Computed values

Crystal & Space group & Case & Functional & Remark & Top optical phonon [cm⁻¹] & lab value \\
\hline
ordered Ge$_{0.375}$Si$_{0.625}$ & No. 160 & - & DFT (r2SCAN) & without LO-TO splitting & 491 & - \\
Zr-Zn-Ga compound Zr$_{2}$ZnGa & No. 123 & - & MACE-MPA-0 (machine-learned potential) & without LO-TO splitting & 186 & - \\
Cu2CdGeTe4 & I-42m & - & DFT (LDA) & without LO-TO splitting & 222 & - \\
Ba2ZnWO6 & Fm-3m & +2.4% biaxial strain in the (110) plane & DFT (r2SCAN) & without LO-TO splitting & 790 & unstrained Ba2ZnWO6 (Fm-3m): highest zone-centre phonon = 822 cm⁻¹ (powder, Raman) \\
Ga$_{6}$AlAsSb$_{6}$ & No. 44 & ε_[100] = -1%, uniaxial & PET-OMAD-S (machine-learned potential) & without LO-TO splitting & 322 & - \\
Sc$_{2}$GeS & No. 194 & - & DFT (r2SCAN) & without LO-TO splitting & 313 & - \\
N & No. 194 & at a pressure of 1 GPa & rev-vdW-DF2 & without LO-TO splitting & 2343 & N2 (Pa-3) at ambient pressure: highest zone-centre phonon = 2328 cm⁻¹ (Raman) \\
CaCd$_{2}$Sb$_{2}$ (calcium cadmium antimonide) & No. 164 & at a pressure of 2 GPa & DFT (PBEsol) & without LO-TO splitting & 176 & - \\
MgCd2Hg2Te5 & R3m & - & DFT (PBEsol) & without LO-TO splitting & 254 & - \\
Al$_{3}$P$_{2}$As & No. 21 & - & PET-OMAD-S (machine-learned potential) & without LO-TO splitting & 432 & - \\
YNbN$_{2}$ (yttrium niobium nitride) & No. 194 & (0001) in-plane biaxial strain of +4.5% & DFT (PBEsol) & without LO-TO splitting & 635 & - \\
CsHO & No. 36 & lattice fixed to that of RbHO & DFT (PBEsol) & without LO-TO splitting & 3123 & - \\